Computed values

RuOsB2 in Imm2 | DFT (r2SCAN) | heat of formation: -0.23 eV/atom
MgCl₂ in P3̄1m | DFT (r2SCAN) | heat of formation: -2.12 eV/atom; vs measured: MgCl2 (R-3m): formation enthalpy -641.4 kJ/mol (298 K, experimental value from the JANAF tables)
Mg₃NbON₃ in Pm3̄m | r2SCAN+rVV10 | heat of formation: -1.66 eV/atom
InO(OH) in Pmn21 | r2SCAN+rVV10 | heat of formation: -1.63 eV/atom
LiC3 in P6/mmm | DFT (r2SCAN) | heat of formation: 0.04 eV/atom
CsAu₃ in I4₁22 | DFT (r2SCAN) | heat of formation: -0.14 eV/atom
LaOs₂SiP in I4mm | optB86b-vdW | heat of formation: -0.76 eV/atom
In2Te3 in Pmmn | r2SCAN+rVV10 | heat of formation: -0.39 eV/atom; vs measured: In2Te3 (F-43m): formation enthalpy -45.8 kcal/mol, or -0.397 eV/atom (298 K)
MgGa2As2S4 in P-3m1 | optB86b-vdW | heat of formation: -0.73 eV/atom
MgCuGe in F4̄3m | DFT (r2SCAN) | heat of formation: -0.14 eV/atom
Ta₂ReTe₂ in I4/mmm | r2SCAN+rVV10 | heat of formation: -0.10 eV/atom
KLiZrF6 in F-43m | DFT (r2SCAN) | heat of formation: -3.65 eV/atom
ScHBr in R3̄m | r2SCAN+rVV10 | heat of formation: -1.34 eV/atom
CaTi₂N₃ in P3̄m1 | DFT (r2SCAN) | heat of formation: -1.74 eV/atom
NaScF₄ in Cc | DFT (r2SCAN) | heat of formation: -3.84 eV/atom
NaBaC₈ in Pmmm | r2SCAN+rVV10 | heat of formation: -0.01 eV/atom
SrIn₃ in Pm3̄m | DFT (r2SCAN) | heat of formation: -0.39 eV/atom
Ba₃SrO₄ in P6₃/mmc | DFT (r2SCAN) | heat of formation: -2.75 eV/atom
PbBiTeI3 in P3m1 | vdW-DF3-opt2 | heat of formation: -0.48 eV/atom
half-Heusler ZrRhBi | rev-vdW-DF2 | heat of formation: -0.71 eV/atom
SrSb2O2(CO3)2 in Ccc2 | DFT (r2SCAN) | heat of formation: -1.80 eV/atom
Li₃PO₂S₂ in Pc | r2SCAN+rVV10 | heat of formation: -1.79 eV/atom
Ac₂BeO₄ in P2₁/c | DFT (r2SCAN) | heat of formation: -3.42 eV/atom
Tl₂Be₃S₄ in C222 | DFT (r2SCAN) | heat of formation: -0.86 eV/atom
Tl₂(BH₄)Cl in R3m | vdW-DF-cx | heat of formation: -0.28 eV/atom
ZrNb₂B₂ in P4/mbm | DFT (r2SCAN) | heat of formation: -0.57 eV/atom
SrNb₂O₅ in I4₁/amd | DFT-PBEsol | heat of formation: -2.82 eV/atom
NaYPt₂Sb₂ in P6₃/mmc | DFT (r2SCAN) | heat of formation: -0.85 eV/atom
PtGaSe in P2₁/c | DFT (r2SCAN) | heat of formation: -0.63 eV/atom
ZrTi₄Tc₃ in P4/mmm | DFT (r2SCAN) | heat of formation: -0.41 eV/atom
Ac₃As in P6̄m2 | DFT (r2SCAN) | heat of formation: -0.69 eV/atom
211 MAX phase Zr₂AlC | DFT (r2SCAN) | heat of formation: -0.74 eV/atom